DFT results

| Crystal | Symmetry | System | Theory | Remark | Result | observed |
|---|---|---|---|---|---|---|
| Pt8Cu | I4/mmm | - | EAM (force field) | - | lowest optical phonon at the zone centre (negative if imaginary) 83.04 cm⁻¹ | - |
| Cs2Ga2As2O | C2/m | +4.5% [100]/[010] shear strain | PBE0 | - | lowest optical phonon at the zone centre (negative if imaginary) 46.42 cm⁻¹ | - |
| LiAgZnIn | F-43m | - | HSE12 | - | lowest optical phonon at the zone centre (negative if imaginary) 103.8 cm⁻¹ | - |
| ordered HgGa0.5Al0.5 | C2/m | lattice fixed to that of Zn2GaAl | DFT-r2SCAN | - | lowest optical phonon at the zone centre (negative if imaginary) 57.24 cm⁻¹ | - |
| CoNiAl2 | P4/mmm | on the lattice of CoNiZn2 | DFT-HSE06 | - | lowest optical phonon at the zone centre (negative if imaginary) 197.6 cm⁻¹ | - |
| AgInI4 | I-4 | at a pressure of 3 GPa | PET-MAD-S 1.6 (machine-learned potential) | - | lowest optical phonon at the zone centre (negative if imaginary) 38.32 cm⁻¹ | - |
| VIr3 | Pm-3m | at 6 GPa | CHGNet 0.3.0 (machine-learned potential) | - | lowest optical phonon at the zone centre (negative if imaginary) 62.09 cm⁻¹ | - |
| ordered Sn0.1Ge0.3Si0.6 | I-4m2 | - | GFN1-xTB (tight binding) | - | lowest optical phonon at the zone centre (negative if imaginary) 43.10 cm⁻¹ | - |
| Hf3Ga5 | Pmmm | - | DFT-PBEsol | - | lowest optical phonon at the zone centre (negative if imaginary) 85.51 cm⁻¹ | - |
| Y3CuZn2 | P4/mmm | - | MACE-MPA-0 (machine-learned potential) | - | lowest optical phonon at the zone centre (negative if imaginary) 69.55 cm⁻¹ | - |
| Zr2SiAsTe2 | P-4m2 | +0.75% equibiaxial strain in (001) | HSE06+D3(BJ) | - | lowest optical phonon at the zone centre (negative if imaginary) 82.94 cm⁻¹ | - |
| tetragonal Ag2CdI4 | I-42m | +1.2% equibiaxial strain in (100) | GFN1-xTB (tight binding) | - | lowest optical phonon at the zone centre (negative if imaginary) 36.11 cm⁻¹ | - |
| NaAg4Br5 | I4/mmm | -1.6% equibiaxial strain in (001) | DFT-HSE06 | - | lowest optical phonon at the zone centre (negative if imaginary) 22.00 cm⁻¹ | - |
| CoPdAgIn | Pmmm | +1.5% [001]/[010] shear strain | DFT-PBEsol | doubtful: it relaxed to a cell whose proportions differ from the given one's by over 8% | lowest optical phonon at the zone centre (negative if imaginary) 81.55 cm⁻¹ | - |
| Cd3Zn3S5Se | P3m1 | - | PET-OMAD-S (machine-learned potential) | - | lowest optical phonon at the zone centre (negative if imaginary) 27.64 cm⁻¹ | - |
| Nb3Cu | Cmmm | - | rev-vdW-DF2 | - | lowest optical phonon at the zone centre (negative if imaginary) 87.13 cm⁻¹ | - |
| ordered Ge0.5Si0.5S2 | I-4 | - | DFT-r2SCAN | - | lowest optical phonon at the zone centre (negative if imaginary) 112.3 cm⁻¹; mean lattice thermal conductivity at 300 K 9.447 W/(m K); lattice thermal conductivity across the c axis at 300 K 8.277 W/(m K); lattice thermal conductivity along the c axis at 300 K 11.79 W/(m K); mean lattice thermal conductivity at 300 K with a single isotope of each element 9.669 W/(m K) | - |
| MgCd2Zn4O7 | Cm | -0.5% equibiaxial strain in (001) | DFT-r2SCAN | - | lowest optical phonon at the zone centre (negative if imaginary) 66.34 cm⁻¹ | - |
| Bi2CrAlO6 | R3 | - | SevenNet-l3i5 (machine-learned potential) | - | lowest optical phonon at the zone centre (negative if imaginary) 81.02 cm⁻¹ | - |
| AcAgOS | P4/nmm | - | vdW-DF-cx | - | lowest optical phonon at the zone centre (negative if imaginary) 43.30 cm⁻¹ | - |
| ordered Ga0.75Al0.25N | I-42m | - | DFT-PBEsol | - | lowest optical phonon at the zone centre (negative if imaginary) 201.6 cm⁻¹; mean lattice thermal conductivity at 300 K 109.9 W/(m K); lattice thermal conductivity across the c axis at 300 K 111.1 W/(m K); lattice thermal conductivity along the c axis at 300 K 107.6 W/(m K); mean lattice thermal conductivity at 300 K with a single isotope of each element 119.9 W/(m K) | - |
| NaLiSe | P4/nmm | - | PET-OMat-S+D3(BJ) (machine-learned potential) | - | lowest optical phonon at the zone centre (negative if imaginary) 103.6 cm⁻¹ | - |
| IrN2 | P21/c | - | SevenNet-l3i5 (machine-learned potential) | - | lowest optical phonon at the zone centre (negative if imaginary) 116.3 cm⁻¹ | - |
| CuBiW2O8 | P1 | +0.5% equibiaxial strain in (001) | DFT-PBEsol | - | lowest optical phonon at the zone centre (negative if imaginary) 26.82 cm⁻¹; mean electronic relative permittivity 6.657; long-wavelength refractive index (mean over directions) 2.580 | - |
| Sb6S2Se2Te5 | C2/m | - | r2SCAN+D3(BJ) | - | lowest optical phonon at the zone centre (negative if imaginary) -34.11 cm⁻¹ | - |
| LaPdPt4 | Cmmm | lattice fixed to that of LaPdNi4 | DFT-PBEsol | - | lowest optical phonon at the zone centre (negative if imaginary) -88.30 cm⁻¹ | - |
| Rb2AgNbO4 | I-42m | lattice fixed to that of Rb2KNbO4 | DFT-r2SCAN | - | lowest optical phonon at the zone centre (negative if imaginary) -96.88 cm⁻¹ | - |
| WAl | P4/nmm | - | PET-MAD-S 1.6 (machine-learned potential) | - | lowest optical phonon at the zone centre (negative if imaginary) 140.9 cm⁻¹ | - |
| rutile TiO2 | P42/mnm | at 2.5 GPa | DFT-PBEsol | - | lowest optical phonon at the zone centre (negative if imaginary) 87.73 cm⁻¹ | - |
| ScMoN3 | Ama2 | +1.5% equibiaxial strain in (100) | DFT-PBEsol | - | lowest optical phonon at the zone centre (negative if imaginary) 97.53 cm⁻¹ | - |
| beta-GaS | - | uniaxial [0001] strain of +0.75% | rev-vdW-DF2 | - | lowest optical phonon at the zone centre (negative if imaginary) 29.08 cm⁻¹; mean lattice thermal conductivity at 300 K 20.76 W/(m K); lattice thermal conductivity across the c axis at 300 K 30.33 W/(m K); lattice thermal conductivity along the c axis at 300 K 1.626 W/(m K); mean lattice thermal conductivity at 300 K with a single isotope of each element 22.20 W/(m K) | unstrained GaS (P63/mmc): thermal conductivity = 10 W/(m K) (single crystal, in the basal plane, 295 K, steady-state heat flow) |
| AgNCO | P21/m | -4.5% [100] uniaxial strain, lateral dimensions fixed | PET-MAD-S 1.6+D3(BJ) (machine-learned potential) | - | lowest optical phonon at the zone centre (negative if imaginary) 36.68 cm⁻¹ | - |